Computed values

## Cs3MnH5 (I4/mcm)
DFT (r2SCAN) results
volumetric mass density: 3.49 g/cm3
decomposition energy (negative if stable): -28 meV per atom
E_coh: 2.14 eV per atom

## Mg5SeS4 (I4/m)
r²SCANh results
calculated direct band gap: 4.11 eV
volumetric mass density: 3.02 g/cm3
decomposition energy (negative if stable): 11 meV per atom

## UAu2Ga2 (I4/mmm)
DFT-PBE results
formation energy from the elements: -0.21 eV per atom

## LiNbO3-type MnTiO3
DFT-PBE results
mean atomic volume: 10.8 A^3/atom
expt.: MnTiO3 (R-3): volume 10.89 Å³/atom (diffraction)

## HfMn2 (R-3m)
DFT (r2SCAN) results
formation energy from the elements: -0.15 eV per atom
expt.: HfMn2 (P63/mmc): formation enthalpy -0.21 eV per atom (give or take 0.021, by direct synthesis calorimetry)

## LiBF4 (I4_1/amd)
DFT-PBE results
mean atomic volume: 10.8 A^3/atom
expt.: LiBF4 (P3121): volume 12.67 Å³/atom (200 K, diffraction)

## Na4CoO3 (Cc)
DFT-PBE results
calculated direct band gap: 0.74 eV

## Cs2AgTaS4 (Fddd)
r²SCAN+rVV10 results
mean atomic volume: 31.8 A^3/atom
expt.: volume 32.40 Å³/atom (diffraction)